First-principles data

Q: What does GGA-PBEsol give for SrPbTi$_2$O$_6$ (Amm2) (-1% biaxial strain in the (001) plane) (remark: doubtful)?
A: The CBM effective mass is 0.74 m_e.

Q: What does MACE-MPA-0 (machine-learned potential) give for ordered Na$_{0.5}$Li$_{0.5}$ScHf$_2$O$_6$ (Pm)?
A: The bulk modulus K is 151 GPa.

Task: estimate the r²SCAN result for ordered Mg$_{0.5}$Cd$_{0.5}$SnO$_2$ (Pm).
Answer: CBM effective mass 0.44 m_e

Task: estimate the PET-MAD-S 1.6 (machine-learned potential) result for CdZnAsCl (R3m) (at 1 GPa).
Answer: volume per atom 25.1 Å^3/atom

Q: What does GGA-PBEsol give for Mg$_3$ScGaO$_6$ (R3m) (+2.25% shear strain between [1-100] and [0001])?
A: The average nearest-neighbor distance is 1.966 angstrom, the shortest Ga–neighbor distance in the first coordination shell is 1.900 angstrom and the longest center-to-vertex distance in the Ga coordination polyhedron is 1.956 angstrom.

Task: estimate the GGA-PBE result for Y$_3$NiB$_5$C$_2$ (Cmcm).
Answer: magnetic moment 0.00 μ_B/atom

Task: estimate the GGA-PBEsol result for Ti3Mo3C4Si2 (P3m1) (+1.6% biaxial strain in the (0001) plane, other dimensions held).
Answer: D(E) averaged from about 0.4 eV below to about 0.4 eV above E$_F$ 0.511 states/eV per atom, E$_{strain}$ 8.327 meV/atom and average in-plane stress (tensile positive) 7.604 GPa

Task: estimate the GW (G₀W₀@PBE) result for cinnabar-type mercuric selenide.
Answer: calculated min. direct gap 1.038 eV
Experimentally, HgSe (F-43m) has a band gap of 0.0 eV (zero-gap material).

Task: estimate the PBE+D3(BJ) result for AsPTe3 (C2/m).
Answer: calculated bandgap 0.18 eV

Task: estimate the LAK result for Pb3SnTi2O9 (P4/mmm) (remark: doubtful: it includes the strain energy of another functional's geometry).
Answer: formation energy per atom -2.33 eV/atom

Task: estimate the PET-OMat-S (machine-learned potential) result for PdIr (R$\bar{3}$m) (-2.4% biaxial strain in the (0001) plane).
Answer: E$_{strain}$ 27.70 meV/atom and average in-plane stress (tensile positive) -13.37 GPa

Task: estimate the LDA result for TaWCN (P3m1).
Answer: D(E) averaged from about 0.4 eV below to about 0.4 eV above E$_F$ 0.279 states/eV per atom

Q: What does PW91 give for VTi$_2$ZrN$_4$ (P2/m)?
A: The magnetic moment is 0.10 μ_B/atom.

Q: What does GGA-PBE give for VWS4 (P-6m2, #187) (under biaxial strain of -3% in the (0001) plane, other dimensions fixed)?
A: The D(E) averaged from about 0.2 eV below to about 0.2 eV above E$_F$ is 0.343 states/eV per atom, the electron spin polarization in an energy window around E$_F$ is -19.29 % and the maximum site-projected spin moment is 0.680 Bohr magnetons.

Q: What does rev-vdW-DF2 give for rock-salt niobium mononitride?
A: The volume per atom is 10.8 Å^3/atom.
As measured, it has a volume of 10.50 Å³/atom (diffraction).

Q: What does GGA-PBE give for KFeSe2 (C2/c) (remark: doubtful: it includes the strain energy of another functional's geometry)?
A: The formation energy per atom is -0.73 eV/atom.

Task: estimate the GLLB-SC result for Ge$_2$Si (I$\bar{4}$m2) (-1% biaxial strain in the (110) plane).
Answer: CBM effective mass 0.27 m_e

Task: estimate the GGA-PBE result for CdHg3STe3 (Pmm2) (+2.25% uniaxial strain along [100]).
Answer: a 4.694 angstrom, cell parameter along the b axis 9.214 angstrom, lattice constant c 6.346 angstrom, theoretical density 6.830 g/cm3, average nearest-neighbor distance 2.745 angstrom and shortest Te–neighbor distance in the first coordination shell 2.844 angstrom

Task: estimate the r²SCAN result for simple cubic bismuth.
Answer: D(E) averaged from about 0.2 eV below to about 0.2 eV above E$_F$ 0.534 states/eV per atom and average Fermi velocity 17.61 10⁵ m/s

Q: What does r2SCAN+D3(BJ) give for AlBNAs (P$\bar{6}$m2)?
A: The formation energy per atom is -0.29 eV/atom.

Q: What does GGA-PBE give for LaFe4Al8 (I4/mmm)?
A: The volume per atom is 15.2 Å^3/atom.

Task: estimate the GGA-PBEsol result for Pt$_2$CuIn (P4/mmm) (+2% uniaxial strain along [100]) (remark: doubtful).
Answer: average Fermi velocity 5.600 10⁵ m/s

Task: estimate the PBE+D3(BJ) result for VPtS$_2$Se$_2$ (P2/m).
Answer: D(E) averaged from about 0.2 eV below to about 0.2 eV above E$_F$ 0.447 states/eV per atom, electron spin polarization in an energy window around E$_F$ 67.19 % and maximum site-projected spin moment 1.238 Bohr magnetons

Task: estimate the MACE-MPA-0 (machine-learned potential) result for In$_5$BN$_6$ (R3).
Answer: bulk modulus K 120 GPa